First-principles data

We ran MACE-MPA-0 (machine-learned potential) on Pt<sub>2</sub>Co<sub>2</sub>Fe (I4/mmm) and found that its mean atomic volume is 13 Å³ per atom. We ran DFT (PBEsol) on PtNi<sub>3</sub>SeTe<sub>3</sub> (P3m1) and found that its mean atomic volume is 18 Å³ per atom. We ran DFT (PBE) on Fe<sub>4</sub>Mn<sub>19</sub>C<sub>6</sub> (Imm2) and found that its mean atomic volume is 10 Å³ per atom. We ran rev-vdW-DF2 on PbZnO<sub>2</sub> (P4mm) (-2% uniaxial strain along [100]) and found that its mean atomic volume is 16 Å³ per atom. When PdPt<sub>3</sub>Si<sub>4</sub> (Pm) (-1.2% biaxial strain in the (100) plane) is calculated with SevenNet-0 (machine-learned potential), the mean atomic volume is 15 Å³ per atom. We ran DFT (PBE) on Zn2SSe (P-4m2) and found that its mean atomic volume is 22 Å³ per atom. We ran DFT (PBE) on TaZrTi<sub>2</sub>Si<sub>4</sub> (Pm) and found that its mean atomic volume is 16 Å³ per atom. We ran DFT (PBEsol) on face-centered cubic hafnium and found that its mean atomic volume is 22 Å³ per atom. When Hf (P63/mmc) is measured, the volume is 22.38 Å³/atom (diffraction). When CdCr4O7 (C2/c) is calculated with PBE+U, the mean atomic volume is 14 Å³ per atom. When pyrite platinum diphosphide (+3% biaxial strain in the (001) plane) is calculated with PET-OMat-S (machine-learned potential), the mean atomic volume is 17 Å³ per atom. Measurements on unstrained PtP2 (Pa-3) find a volume of 15.40 Å³/atom (diffraction). When SnSiO4 (P21) is calculated with DFT (PBE), the mean atomic volume is 15 Å³ per atom. When Zn<sub>3</sub>S<sub>2</sub>Se (P3m1) (at 3 GPa) is calculated with PET-MAD-S 1.6 (machine-learned potential), the mean atomic volume is 20 Å³ per atom. We ran PET-MAD-S 1.6 (machine-learned potential) on Zn<sub>3</sub>HgTe<sub>4</sub> (P3m1) (+3% biaxial strain in the (11-20) plane) and found that its mean atomic volume is 31 Å³ per atom. When RuZrSr<sub>2</sub>O<sub>6</sub> (I4/m) (+1.5% biaxial strain in the (001) plane) is calculated with MACE-MPA-0 (machine-learned potential), the mean atomic volume is 14 Å³ per atom. When ScTaO<sub>4</sub> (scandium tantalate) (P-4m2) is calculated with PET-OMat-S (machine-learned potential), the mean atomic volume is 11 Å³ per atom. When VOF<sub>3</sub> (vanadium oxytrifluoride) (Pnc2) (+0.75% biaxial strain in the (100) plane) is calculated with PBE+D3(BJ), the mean atomic volume is 14 Å³ per atom. Measurements on unstrained VOF3 (P21/c) find a volume of 13.02 Å³/atom (183 K, diffraction).